Calculated properties

1. thallium(I) chlorate (TlClO$_3$) in R3m: HSE06 hybrid DFT calculated smallest direct band-gap energy E$_g$,dir 5.66 eV
2. Ca(SCN)2 in Immm: r2SCAN meta-GGA calculated smallest direct band-gap energy E$_g$,dir 3.07 eV
3. cubic argentous oxide: HSE06 hybrid DFT calculated smallest direct band-gap energy E$_g$,dir 1.14 eV [experiment: band gap 1.2 eV]
4. N$_3$TaZr in R3c: r2SCAN meta-GGA calculated smallest direct band-gap energy E$_g$,dir 1.97 eV
5. Sr3Ga2TiO8 in P21: HSE06 hybrid DFT calculated smallest direct band-gap energy E$_g$,dir 4.81 eV
6. SnTaO3F in Cc: HSE06 hybrid DFT calculated smallest direct band-gap energy E$_g$,dir 3.16 eV
7. As$_2$Cu$_3$KLi$_2$ in R$\bar{3}$m: HSE06 hybrid DFT calculated smallest direct band-gap energy E$_g$,dir 0.81 eV
8. IGZO (ZnInGaO$_4$) in P2/m: HSE06 hybrid DFT calculated smallest direct band-gap energy E$_g$,dir 3.36 eV, density 6.38 g/cc, formation energy ΔE$_{cp}$ relative to the most competing phases 11 meV per atom [experiment: ZnInGaO4 (R-3m): band gap 3.27 eV (powder, optical gap); ZnInGaO4 (amorphous): density 5.9 g/cm³ (film, X-ray reflectivity)]
9. K3InAl4Te8 in Cc: HSE06 hybrid DFT calculated smallest direct band-gap energy E$_g$,dir 2.58 eV, calculated E$_g$ (with SOC) 2.33 eV
10. Ag$_2$LaLuTe$_4$ in Cmm2: HSE06 hybrid DFT calculated smallest direct band-gap energy E$_g$,dir 1.29 eV
11. O$_{11}$S$_4$ in P1: HSE06 hybrid DFT calculated smallest direct band-gap energy E$_g$,dir 6.65 eV
12. Br$_6$Cd$_2$Hg in C222: HSE06 hybrid DFT calculated smallest direct band-gap energy E$_g$,dir 3.08 eV
13. As$_5$Ge$_5$KP$_2$ in Pmc2$_1$: HSE06 hybrid DFT calculated smallest direct band-gap energy E$_g$,dir 1.91 eV
14. fluoroperovskite CaF$_3$Tl: HSE06 hybrid DFT calculated smallest direct band-gap energy E$_g$,dir 5.79 eV, calculated E$_g$ (with SOC) 5.56 eV, density 5.55 g/cc, formation energy ΔE$_{cp}$ relative to the most competing phases 27 meV per atom
15. HfPb$_3$Se$_7$Si in P6$_3$: r2SCAN meta-GGA calculated smallest direct band-gap energy E$_g$,dir 0.94 eV
16. K$_2$O$_6$UZr in Fm$\bar{3}$m: DFT (PBEsol) calculated smallest direct band-gap energy E$_g$,dir 2.15 eV
17. AgScMo2O8 in P-3m1: HSE06 hybrid DFT calculated smallest direct band-gap energy E$_g$,dir 4.46 eV
18. chalcopyrite copper indium ditelluride: HSE06 hybrid DFT calculated smallest direct band-gap energy E$_g$,dir 0.97 eV [experiment: band gap 0.94 eV (chalcopyrite, single crystal, 1.1e+17 carriers per cm³, 300 K, p-type, as-grown with slight In excess, optical absorption)]
19. rhombohedral K$_2$O$_3$Sn$_2$ in R$\bar{3}$m: r2SCAN meta-GGA calculated smallest direct band-gap energy E$_g$,dir 1.35 eV
20. 1T-zirconium(IV) sulfide: HSE06 hybrid DFT calculated smallest direct band-gap energy E$_g$,dir 2.39 eV
21. Rb2InBrCl2 in Immm: HSE06 hybrid DFT calculated smallest direct band-gap energy E$_g$,dir 3.80 eV
22. F$_6$NaScTl$_2$ in Fm$\bar{3}$m: HSE06 hybrid DFT calculated smallest direct band-gap energy E$_g$,dir 5.68 eV
23. BaBiLi in P6$_3$/mmc: HSE06 hybrid DFT calculated smallest direct band-gap energy E$_g$,dir 1.15 eV
24. KSmO2 in R-3m: r2SCAN meta-GGA (remark: 4f levels left out) calculated smallest direct band-gap energy E$_g$,dir 4.36 eV